First-principles data

Compound & Symmetry & Theory & Volume [Å³/atom] & expt. \\
\hline
orthorhombic Rh$_8$MoTa & Cmmm, #65 & PET-OMat-S (machine-learned potential) & 15 & - \\
cubic Ba$_3$SiS$_5$ & P$\bar{4}$3m, #215 & SevenNet-0+D3(BJ) (machine-learned potential) & 31 & Ba3SiS5 (Pnma): volume = 27.44 Å³/atom (diffraction) \\
monoclinic ZrHf$_2$S$_4$Se$_2$ & Cm, #8 & PET-OMat-S+D3(BJ) (machine-learned potential) & 23 & - \\
monoclinic CdNaCsO$_2$ & C2/c, #15 & GGA-PBEsol & 19 & - \\